Calculated properties

Task: estimate the r2SCAN result for HfZr2 [C2/m].
Answer: formation energy from the elements -0.01 eV/atom

Q: What does PBE give for the (110) surface plane of Zr2Fe [I4/mcm, No. 140] (nonmagnetic calculation)?
A: The workfunction is 3.41 eV.

Q: What does HSE (33% exact exchange) defect energies in mass action give for SnS:Na ([Na] = 10^18.68 cm⁻³, growth temperature 340 °C, anion share 1) (remark: in holes, at the solubility limit)?
A: The log10 of the doping limit per cubic centimeter is 19.20.

Q: What does r2SCAN give for CdSb2O6 [P-31m, No. 162]?
A: The formation energy from the elements is -1.54 eV/atom.

Task: estimate the G0W0 with spin-orbit coupling result for Ti(SO3)(SO4) [P3, No. 143].
Answer: theoretical band gap 4.55 eV

Task: estimate the r2SCAN result for Y3Zr7Pt6 [P-62m].
Answer: net magnetization 0.00 μB/atom

Task: estimate the r2SCAN result for Hf2Ti5Al13 [Pmmm].
Answer: density 4.83 g/cm3, ΔE vs. competing phases 23 meV atom⁻¹, cohesive energy 4.60 eV/atom and density of states at the Fermi level 0.40 per eV per atom

Q: What does ΔSCF r2SCAN give for OV⁰ in 3C-SiC at (+2, +2, −1)% strain?
A: The E_ZPL is 0.9743 eV.

Task: estimate the HSE06 with charge correction, with the valence edge from PBE+U shifted to HSE06 result for a 10 nm layer of Ga24In12N36:Ba.
Answer: trap energy measured from the top of the valence band 1.072 eV

Q: What does r2SCAN+rVV10 give for the (100) surface plane of YCuS2 [Pnma, No. 62]?
A: The specific surface energy is 0.81 J/m2.

Q: What does r2SCAN give for BaTh2Cu6 [P6/mmm, No. 191]?
A: The net magnetization is 0.00 μB/atom.

Q: What does PBE give for CoSi2 on Si, type B, 1/3 Al in plane 1, doped to 3 × 10²⁰ cm⁻³?
A: The interface separation work (W_sep) is 2.76 J/m2, the Fermi level depth in the slab's bands is 0.00 eV, the log₁₀(n-type contact resistivity ρc) is -8.86 Ω cm² and the log10 of the p-type specific contact resistivity is -9.08 Ω cm².

Q: What does band alignment in G0W0 (on r2SCAN's bands) give for the (01-12) surface of alpha-AgGaO2 [R-3m]?
A: The quasiparticle ionisation energy (IE) from G_0W_0 is 6.47 eV and the depth of the G0W0 conduction band minimum below the vacuum level at the most stable surface is 4.32 eV.

Task: estimate the PBE result for the (0001) surface plane of kagome CsTi3Bi5.
Answer: specific surface energy 0.13 J/m2

Q: What does r2SCAN+rVV10 give for Sr2InN [Pmma]?
A: The formation energy from the elements is -0.61 eV/atom.

Q: What does PBE-D3(BJ) give for LAU-type SiO2 at 393 K and 4 bar?
A: The energy with respect to the quartz polymorph is 11.5 kJ/mol per T.

Q: What does PBE give for the (110) surface plane of LaAlGe [I41md, No. 109]?
A: The specific surface energy is 0.93 J/m2.

Q: What does r2SCAN+rVV10 give for ThAs2 [Pnma]?
A: The formation energy from the elements is -1.24 eV/atom.

Q: What does r2SCAN give for MgRh6Ge4 [P-6m2, No. 187]?
A: The formation energy from the elements is -0.57 eV/atom.

Q: What does PBE give for the Pt/Pd(111) surface (T = 250 °C, p = 100 Pa) (remark: counted from water less hydrogen)?
A: The ΔE_O is 1.29 eV.

Task: estimate the HSE06 result for PbTaF7 [P21/m].
Answer: theoretical band gap 6.81 eV

Task: estimate the r2SCAN result for V2Au4Al2C [P-3m1, No. 164].
Answer: average volume per atom 14.7 Å³ per atom

Q: What does r2SCAN+rVV10 give for YAuPb [F-43m]?
A: The net magnetization is 0.00 μB/atom.

Task: estimate the PBE result for the (001) surface plane of LiMgHf2Sb2 [P-4m2, No. 115] (a different cut).
Answer: workfunction 3.28 eV

Q: What does PBE give for BaScGe [I4/mmm, No. 139]?
A: The theoretical band gap is 0.00 eV.

Task: estimate the r2SCAN result for Si: silicon with 2 Si added, structure d065af.
Answer: relative energy (starting structure = 0) -0.25 eV

Q: What does r2SCAN+rVV10 give for LuOs2Si2 [I4/mmm, No. 139]?
A: The theoretical band gap is 0.00 eV.

Task: estimate the PBE with harmonic transition-state theory and trapping result for H dissolved in Pd with a vacancy fraction of 1000 ppm at T = 25 °C.
Answer: log10 of the permeation coefficient in mol/(m·s·√Pa) -8.167

Q: What does r2SCAN give for HfIr3B4 [P63/m, No. 176]?
A: The density is 15.20 g/cm3, the ΔE vs. competing phases is 20 meV atom⁻¹, the cohesive energy is 7.12 eV/atom and the density of states at the Fermi level is 0.29 per eV per atom.

Q: What does r2SCAN give for KBaScGe2O7 [P-1, No. 2]?
A: The density is 4.61 g/cm3, the ΔE vs. competing phases is 11 meV atom⁻¹ and the cohesive energy is 5.46 eV/atom.

Q: What does r2SCAN+rVV10 give for the (100) surface plane of BaIr2Ge2 [P21/c, No. 14]?
A: The specific surface energy is 1.28 J/m2.

Task: estimate the HSE06 result for CsHgSbSe3 [P21/c].
Answer: theoretical Eg (direct) 2.35 eV
Experiment gives CsHgSbSe3 (Cmcm) a band gap of 1.6 eV (powder, diffuse reflectance).